First-principles data

[DFT-PBEsol] full-Heusler TiAlRu2, (110)-oriented surface, slab thickness = 8.5 Å: mean nearest-neighbour (NN) spacing = 2.532 Å, film thickness t from the outermost nuclear positions = 6.452 Å, minimum distance between any two atoms = 2.512 Å
[AM05] Ni4AgCuSn2 [P4/mmm]: density of states within about 0.4 eV of the Fermi energy = 0.588 states/eV per atom
[r2SCAN0] defect chalcopyrite zinc indium telluride, neutral In monovacancy (site 1 of 2), 35-atom simulation cell (remark: doubtful: differences from other cells or methods may come from unequal k-meshes, smearings or other settings): calculated largest energy gap near the Fermi level = 1.167 eV, calculated energy gap between occupied and unoccupied states = 1.167 eV, total spin magnetic moment of the cell = 3 μB, largest local spin magnetic moment μ_spin = 0.340 μB; vs lab value: undoped ZnIn2Te4 (I-4): band gap 1.4 eV (roughly, a direct gap, at an unstated temperature, by optical absorption)
[DFT-PBEsol] ordered CdS0.75Se0.25 [#8]: ρ = 5.058 g cm⁻³, mean nearest-neighbour (NN) spacing = 2.540 Å, a = 15.40 Å, b lattice parameter = 4.174 Å, unit-cell parameter c = 7.228 Å, ∠(a, c) of the conventional cell = 118.0 degrees
[DFT-PBE] Mn6IrPt [#187], substitutional Cu impurity at the Mn site (site 2 of 2), 8.33% Cu doping, +1% biaxial strain in the (0001) plane (remark: doubtful: the cells may be in different spin or electronic states, so their differences needn't come from the stated change): unit-cell parameter c = 4.229 Å, mean distance between the dopant and its 12 nearest neighbours = 2.636 Å, atomic volume change ΔΩ/Ω0 = 5.274 %
[HSE06@PBE] Cd2ZnS2Se [#156], (11-20)-oriented surface, slab thickness = 6.2 Å: calculated electronic band gap = 2.7 eV
[DFT-PBE] Pt5NiSi3 [#38], (010)-oriented surface, slab thickness = 11.3 Å (remark: doubtful: it includes the strain energy of another functional's geometry): surface energy = 1.4 J/m2
[DFT-PBEsol] ordered Ge2.5Si0.5N4 [#82], substitutional Ga impurity at the Ge site (site 1 of 2), sublattice concentration 1/10: a = 6.796 Å, unit-cell parameter c = 6.714 Å, mean distance between the dopant and its 4 nearest neighbours = 1.907 Å, atomic volume change ΔΩ/Ω0 = 0.818 %
[DFT-PBEsol] Mg5Zn [P2/m], Li substituting for Zn, 1 in 4: substitution energy E_sub = -0.1 eV
[DFT-PBE] ordered Ga0.2Al0.8, (001) film, slab thickness ca. 12 Å, Miller indices {311} in the underlying cubic lattice, Zn substitution at the outermost Al positions (remark: doubtful): density of states within about 0.2 eV of the Fermi energy = 0.455 states/eV per atom
[PBE+D3(BJ)] ordered In0.4Ga0.2Al0.4P [#8]: calculated electronic band gap = 1.2 eV
[DFT-PBE] SrPbHfRuO6 [Pmmm]: calculated electronic band gap = 0.0 eV
[HSE06@PBE] wurtzite aluminum arsenide [#186], (10-10)-oriented surface, slab thickness = 7.0 Å: calculated electronic band gap = 2.4 eV; vs lab value: bulk AlAs (zincblende, F-43m): band gap 2.15 eV (300 K, indirect, excitonic gap, photoluminescence)
[DFT-PBEsol] InVO3 [#161]: formation enthalpy = -1.9 eV atom⁻¹
[PET-OMat-S+D3(BJ) (machine-learned potential)] 3R-zirconium dichloride, sheet, 1-layer-thick film: formation enthalpy = -1.9 eV atom⁻¹
[RPBE+D3] rutile stannic oxide [#136], (100)-oriented surface, slab thickness = 9.7 Å: surface energy = 1.2 J/m2
[DFT (LDA)] ordered Mg0.25Cd0.25Zn0.5Te [#8], (010)-oriented surface, slab thickness = 6.6 Å: calculated minimum vertical band gap = 1.798 eV
[DFT-PBEsol] YbTe, (001) film, about 12 Å thick, with Cd for the outermost Yb: mean nearest-neighbour (NN) spacing = 3.055 Å, height difference Δz between the highest and lowest atoms = 9.557 Å, dNN between a substituted site and the rest of the film = 3.055 Å
[HSE06@PBE] indium monotelluride (InTe) [#187], sheet, thickness of 2 layers: calculated electronic band gap = 1.5 eV; vs lab value: InTe (P63/mmc): band gap 2.1 eV (film, 1 layer, scanning tunnelling spectroscopy)
[r2SCAN+D3(BJ)] TiSn3S7Se [#8] (remark: doubtful): harmonic mean of the directional hole effective masses = 0.730 m_e
[PBE+D3(BJ)] Bi2SSeTe [#160], sheet, thickness of 3 layers (remark: doubtful): ionisation energy = 4.6 eV
[PBE+D3(BJ)] Zn2TeSe [P-4m2]: maximum zone-centre phonon frequency ω_max of the modelled cell = 202.1 cm⁻¹, ZnTe–ZnSe mixing energy (F-43m endmembers as reference) = 21.08 meV/atom
[DFT-PBEsol] W3Te5Se, sheet (remark: doubtful): electron affinity = 3.4 eV
[EAM (force field)] Co2Ag [#139]: G_VRH = 51.31 GPa, E_Hill = 138.3 GPa, elastic stiffness constant C11 = 235.3 GPa, elastic stiffness constant C12 = 89.78 GPa, elastic stiffness constant C13 = 135.9 GPa, elastic stiffness constant C33 = 175.7 GPa